1. NiSO4·4H2O in P1: r2SCAN+rVV10 (remark: the magnetic order is undecided) net magnetic moment μ 0.11 Bohr magnetons per atom
2. tetragonal AcOCl (actinium oxychloride) in P4/nmm: HSE06 hybrid DFT cell volume per atom 21.5 Å^3/atom; vs experimental value: volume = 21.31 Å³/atom (diffraction)